First-principles data

[DFT (LDA)] MnH2 (I4/mmm), at 15 GPa (remark: not the ground state): net spin moment = 0.00 μB/atom
[DFT-PBEsol] L10 MnPt, +2% biaxial strain in the (100) plane: c = 3.771 Å, calculated density = 14.50 g/cm3, avg. NN distance rNN = 2.712 Å, shortest Mn nearest-neighbour distance = 2.712 Å, distance from Mn to its farthest first-shell neighbor = 2.797 Å, (100) out-of-plane strain = -0.971 %; vs measured: unstrained MnPt (P4/mmm): c = 3.67 Å (powder)